Simulation summary

With r2SCAN, we obtain for silicon at an interstitial site in Fe8Pt (I4/mmm) a volume change on inserting one Si atom of 18.6 Å^3 and a M_tot(host cell + one Si atom) − M_tot(host cell) of 0.05 μ_B. With r2SCAN, we obtain for Mg2MnWO6 (P-1) a magnetic moment per atom of 0.00 μ_B/atom. Calculations on MgMnF5 (C2/c) with r2SCAN+rVV10 yield a volume of 11.9 Å^3/atom. Calculations on AgMg2InS4(001) (Cm) with r2SCAN yield a surface energy γ of 0.51 J/m^2. In experiments on Cu2HgSnS4 (I-42m), the band gap is 0.83 eV (powder, UV/Vis/NIR diffuse reflectance) and the optical gap is 0.9 eV (at an unstated temperature). With HSE06, we obtain for Cu2HgSnS4 (I-42m) a calculated direct band gap of 0.71 eV and a calculated Eg^SOC of 0.71 eV. With r2SCAN+rVV10, we obtain for Na3Ag3W2O6F6 (R-3) a bulk modulus B of 62 GPa. Calculations on CaPb3Se4 (Cmmm) with r2SCAN yield a bulk modulus B of 52 GPa. With G0W0@r2SCAN (with r2SCAN's spin-orbit coupling added), we obtain for Nb2MoO8 (P1) a calculated lowest direct G₀W₀ quasiparticle gap including SOC of 4.14 eV and a calculated G0W0+SOC direct–fundamental gap difference of 0.52 eV. Calculations on YGa7(BF4)8 (I-42m) with r2SCAN yield a magnetic moment per atom of 0.00 μ_B/atom. Calculations on Pd2Cu3(111) (P4/mmm) with r2SCAN yield a WF of 4.83 eV. Calculations on AgBiTe (C2/m) with r2SCAN+rVV10 yield a bulk modulus B of 24 GPa. Experiment gives Cu2O (Pn-3m) a cohesive energy of 3.77 eV per atom (heats of formation). Experiment gives Cu2O (cubic, Pn-3m) a density of 6 g/cm³. Calculations on cuprous oxide (Cu2O) (Fm-3m) (no spin) with r2SCAN yield a density of 7.20 g/cm3, an energy of cohesion of 3.48 eV/atom and a density of states at the Fermi level of 1.064 per eV per atom.